Calculations on CaAu₂In [I4/mmm] with r²SCAN+D3(BJ)-ATM yield a mean density of states in a window of roughly ±0.4 eV centred on EF of 0.349 states/eV per atom. With PBEsol, we obtain for Ba₂ZrTiSe₆ [Fm3̄m] (remark: without LO-TO splitting) a highest Γ-point phonon frequency of 271 1/cm. In experiments on unstrained SnSe2 (P-3m1), a = 3.807, c = 6.128 Å (diffraction). In experiments on unstrained SnSe2 (trigonal, P-3m1), the density is 6.01 g/cm³. Calculations on 1T-SnSe₂ [P3̄m1] (+1% [0001] uniaxial strain) with r²SCAN+D3(BJ) yield a lattice parameter a of 3.823 angstrom, a density of 5.777 g/cm3, a mean distance to the closest neighbouring atom of 2.712 angstrom, a shortest Sn–neighbor distance in the first coordination shell of 2.712 angstrom, a maximum distance from Sn to its first-shell neighbors of 2.712 angstrom and an average transverse strain of -0.081 %. Calculations on GaAl₃BAs₅ [R3m] (-0.75% (0001) biaxial strain) with r2SCAN yield a ΔE vs. the undeformed cell of 1.322 meV atom⁻¹ and a ⟨σ∥⟩ (tension positive) of -1.356 GPa.